| compound | symmetry | case | method | remark | volume [Å³/atom] | experiment |
|---|---|---|---|---|---|---|
| Ca10N4SeS3 | No. 1 | - | PET-OMAD-S (machine-learned potential) | - | 20 | - |
| Ti5WCo4 | No. 123 | at 5 GPa | PET-OMat-S (machine-learned potential) | - | 13 | - |
| Ti2Br5I | Amm2 | - | HSE06+D3 | - | 31 | - |
| SrNbPSe2 | No. 123 | - | PBEsol | - | 24 | - |
| Ta3CrAl2C2 | P3m1 | - | SOGGA | - | 13 | - |
| Mn2Ta2CSi2 | No. 139 | - | HSE06 | doubtful | 14 | - |
| Ga6AlAsSb6 | No. 44 | - | GAM | - | 30 | - |
| chalcopyrite CuBSe2 | I-42d | -4.5% biaxial strain in the (001) plane | vdW-DF-cx | - | 16 | - |
| Al4NP2As | P3m1 | - | GFN1-xTB (tight binding) | - | 19 | - |
| CuInSn6 | No. 148 | - | r2SCAN | doubtful: it relaxed to a cell whose proportions differ from the given one's by over 8% | 26 | - |
| V2WO8 | No. 35 | -1% biaxial strain in the (001) plane | PBEsol | - | 13 | - |
| Ca6IrO | No. 162 | - | PBEsol | - | 31 | - |
| C14H14N4O6 | No. 2 | - | rVV10 | doubtful: the cell isn't fully relaxed | 9 | volume = 9.58 Å³/atom (150 K, diffraction) |
| CaSe2 | Pnnm | - | LDA | - | 27 | - |
| Ba2IrCuGa4 | No. 38 | - | r2SCAN | - | 23 | - |
| blue gold (AuIn2) | - | -0.75% uniaxial strain along [111] | SCAN+rVV10 | - | 22 | unstrained AuIn2 (Fm-3m): volume = 22.91 Å³/atom (diffraction) |
| Co3Ni3GeSi5 | No. 25 | -0.5% biaxial strain in the (001) plane | PBEsol | - | 11 | - |
| LuFeSi | No. 139 | - | r2SCAN | doubtful: it relaxed to a cell whose proportions differ from the given one's by over 8% | 17 | - |
| Ge2H8NO2P | No. 14 | - | r2SCAN+D3(BJ)-ATM | - | 12 | - |
| Ag4IrNiAl6 | No. 99 | - | r2SCAN+rVV10 | - | 15 | - |
| Y2Zn2In | P4/mbm | - | r2SCAN+rVV10 | - | 22 | - |
| TaPd7 | No. 139 | - | PET-OMat-S (machine-learned potential) | - | 15 | - |
| Cu2ZnPbSe4 | No. 121 | - | vdW-DF-cx | - | 25 | - |
| Mg2In4AlZnSn4 | No. 23 | -1% biaxial strain in the (010) plane | HSE06 | - | 25 | - |